Calculated properties

- Pd2V in Immm, orthorhombic, +2% (010) biaxial strain, out-of-plane dimension fixed: rev-vdW-DF2 theoretical band gap 0.00 eV
- CoCr in Pnma, orthorhombic, under 20 GPa: PBEsol+DMFT theoretical band gap 0.00 eV
- C10H8N2 in P21/c, monoclinic: r2SCAN+rVV10+SOC theoretical band gap 3.31 eV
- BiZnHf in I4/mmm, tetragonal, +4.5% [110]/[001] shear strain: DFT-PBEsol theoretical band gap 0.00 eV
- fluorite-type FeSi2, +1.5% (111) biaxial strain, out-of-plane dimension fixed: MS2 theoretical band gap 0.00 eV [lab value: unstrained FeSi2 (β, Cmce): band gap = 0.86 eV (quasidirect)]
- C3H9ClGe in P21/m, monoclinic, under 4 GPa: HSE06+D3 theoretical band gap 7.07 eV
- Pd4Co2Fe2As3P in Fmm2, orthorhombic: r2SCAN+rVV10 theoretical band gap 0.00 eV
- B2 AlPt: SCAN theoretical band gap 0.00 eV [lab value: AlPt (P213): band gap = 0 eV (a metal, no gap)]
- Co7Mo6 in R-3m, rhombohedral, under 4.5 GPa: N12 theoretical band gap 0.00 eV
- Sr2Ca2MgCdP4 in Cm, -1% uniaxial strain along [100]: DFT-HSE06 theoretical band gap 1.83 eV
- NiCa4Se5 in R-3m, rhombohedral: DFT-HSE06 theoretical band gap 2.22 eV
- WAlO4 in P-421m: DFT-r2SCAN theoretical band gap 0.00 eV
- Tl3AgNa2S6 in C2/m, monoclinic, +0.75% biaxial strain parallel to (001): sX-LDA theoretical band gap 0.81 eV
- In3Co2 in P-3m1, trigonal: PBEsol+DMFT theoretical band gap 0.00 eV
- SrLa2SnO6 in R3, +2% biaxial strain in the (0001) plane: mBJ theoretical band gap 4.75 eV
- WFeO4Cl in Pmmn, orthorhombic, up-up-down-down antiferromagnetic order: DFT (LDA) theoretical band gap 0.49 eV